First-principles data

crystal  space group  system  measured  functional  calculated E_g (direct) [eV]
Ga₇AlN₈  #156  under biaxial strain of -1% in the (0001) plane  -  GLLB-SC  3.515
WMoO6  P4cc  -1.6% biaxial strain in the (001) plane  -  HSE06@PBE  2.589
CaAl₂TiO₆  #121  -  -  DFT-PBE  1.617
SrZrO₃  #221  lattice fixed to that of SrTiO₃  -  hybrid DFT (HSE06)  5.281
SnSi₂Ge₃  #119  -  -  DFT-PBE  0.214
Zn2SSe  R3m  -  -  hybrid DFT (HSE06)  2.702
wurtzite AlN  P63mc  +1.6% uniaxial strain along [0001], other dimensions held  unstrained AlN (wurtzite, P63mc): band gap = 6.2 eV (300 K, direct)  hybrid DFT (HSE06)  5.280
In₂O₂ClBr  #25  under +1.5% shear between [100] and [001]  -  r2SCAN+rVV10  2.705
YScIn₂N₄  #8  -  -  hybrid DFT (HSE06)  2.322
ScInAlGaO₆  #146  under biaxial strain of -2.25% in the (0001) plane  -  hybrid DFT (HSE06)  5.003
Zr₂S₃Se  -  nanosheet  -  DFT-PBE  0.802
LiCuIn₂Se₄  #82  -  LiCuIn2Se4 (alloy, I-42d): band gap = 1.5 eV  hybrid DFT (HSE06)  1.403
Li₃Bi  #194  [112̄0] axis strained uniaxially by +1.6%  -  HSE06@PBE  1.483
WMoS4  -  sheet  -  LDA (VWN)  1.810
Sc2Ti2O7  C2/m  -  -  DFT-PBE  3.841
SnSiO₄  #18  -  -  GW (G0W0@PBE)  4.476